First-principles data

At the vdW-DF level, Au$_4$Cu$_2$Pd$_3$Sb$_3$ (space group P3m1) shows a density of states within about 0.4 eV of the Fermi energy of 0.469 states/eV per atom.
At the r²SCAN level, CdV$_2$O$_4$ (space group I4$_1$/a) shows a calculated E$_g$ sampled on the k-grid (possibly larger than the full-zone gap, set to 0 when less than 0.1 eV) of 0.63 eV.
At the GFN1-xTB (tight binding) level, CoNi$_3$Si$_8$ (space group Cmmm) (+3% uniaxial strain along [001], other dimensions held) shows a strain energy E$_s$ of 6.348 meV atom⁻¹ and a σ$_{uniaxial}$ (tensile > 0) of 4.070 GPa.
According to PBEsol, CoMgCr$_4$O$_8$ (space group F-43m) (remark: not the ground state; doubtful: the gap is so narrow that the bands may be crossed or inverted) has a calculated band gap of 0.1 eV.
According to HSE03, ordered Ca$_{0.5}$Sr$_{0.5}$HfO$_3$ (space group Pmm2) has a calculated band gap of 5.1 eV.
According to PBE, WN (space group P6$_3$/mmc) has an atomic volume of 10 Å^3/atom. When WN (P-6m2) is measured, the volume is 10.23 Å³/atom (diffraction).
According to PBE, a 2D sheet of Sc$_2$SeTe$_2$ has a VBM depth below vacuum of 5.3 eV.
According to PBEsol, Li2NbBiO6 (space group R3) (R3 order with 40% unlike pairs) has an atomic volume of 12 Å^3/atom.
According to PBE0@PBE, HfO$_2$ (space group Pca2$_1$) has a calculated band gap of 7.0 eV. In experiments on HfO2 (P21/c), the band gap is 5.9 eV.
According to MACE-MPA-0 (machine-learned potential), ilmenite CdSnO3 (space group R-3) has a ΔE$_f$ of -1.6 eV per atom.
At the rev-vdW-DF2 level, In$_4$C$_2$Ge (space group R3m) shows an atomic volume of 21 Å^3/atom.
At the r2SCAN+D3(BJ) level, ordered MoS$_{0.25}$Se$_{0.25}$Te$_{1.5}$ (space group Pm) (+1% uniaxial strain along [010]) shows a reciprocal of the direction-averaged inverse hole effective mass of 1.275 mₑ, a strain energy E$_s$ of 0.900 meV atom⁻¹ and a σ$_{uniaxial}$ (tensile > 0) of 1.298 GPa.
According to PBE, ordered Ga$_{0.75}$Al$_{0.25}$P$_{0.5}$As$_{0.5}$ (space group Amm2) has a lattice constant a of 3.976 Å, a cell parameter along the b axis of 7.950 Å, a c-axis length of 11.24 Å, a density of 4.185 g cm⁻³, an avg. NN distance r$_{NN}$ of 2.417 Å and a smallest first-neighbour distance of aluminum of 2.397 Å.
According to PBEsol, ordered Ba$_{0.5}$Sr$_{0.5}$Mg$_2$Bi$_2$ (space group P-3m1) (+2.4% uniaxial strain along [1-100]) (remark: doubtful: the gap is so narrow that the bands may be inverted) has a m$_e$* of 0.03 mₑ.
At the PET-MAD-S 1.6 (machine-learned potential) level, In2O (space group Pn-3m) shows a wavenumber of the lowest-lying optical phonon at the Brillouin zone centre (negative if imaginary) of -81.17 cm^-1.
According to vdW-DF-C09, α-Mg$_3$Bi$_2$ has a wavenumber of the lowest-lying optical phonon at the Brillouin zone centre (negative if imaginary) of 57.78 cm^-1.
At the PET-MAD-S 1.6 (machine-learned potential) level, tausonite (SrTiO$_3$) shows a K$_0$ of 176 GPa. In the lab, it shows a bulk modulus of 172 GPa.
According to SevenNet-0+D3(BJ) (machine-learned potential), ordered CuIn$_{0.5}$Al$_{0.5}$O$_2$ (space group Imm2) (-1% biaxial strain in the (100) plane) has an atomic volume of 12 Å^3/atom.
At the r²SCAN level, Zr$_3$Ge$_3$N$_8$ (space group R3) shows a calculated smallest valence-to-conduction band gap at the same k-point of 2.703 eV.
According to r²SCAN, TlTe (space group I4/mcm) has a lattice constant a of 13.20 Å, a c-axis length of 6.179 Å, a density of 8.191 g cm⁻³ and an avg. NN distance r$_{NN}$ of 3.273 Å. When TlTe (I4/mcm) is measured, a = 12.961, c = 6.18 Å and the density is 8.42 g/cm³ (tetragonal).
According to PET-OMat-S (machine-learned potential), Sr2ZrMnO6 (space group P4/mmm) (remark: not the ground state; without LO-TO splitting) has a maximum zone-center phonon frequency (no LO-TO splitting) of 739 cm^-1.
At the MACE-MPA-0 (machine-learned potential) level, CdCuS$_2$ (space group R3m) shows an isotropic shear modulus μ (Hill approximation) of 17.24 GPa, a VRH Young's modulus of 47.15 GPa, a single-crystal elastic constant C11 of 84.22 GPa, a single-crystal elastic constant C12 of 46.59 GPa, a single-crystal elastic constant C13 of 42.75 GPa and a single-crystal elastic constant C33 of 103.8 GPa.
At the LAK level, Ca$_2$TiSnO$_6$ (space group Amm2) (remark: doubtful: it includes the strain energy of another functional's geometry) shows a ΔE$_f$ of -2.9 eV per atom.
At the r2SCAN+D4 level, ordered InTe$_{0.5}$Se$_{0.25}$S$_{0.25}$ (space group P3m1) (-4.5% biaxial strain in the (0001) plane) shows a calculated smallest valence-to-conduction band gap at the same k-point of 0.747 eV.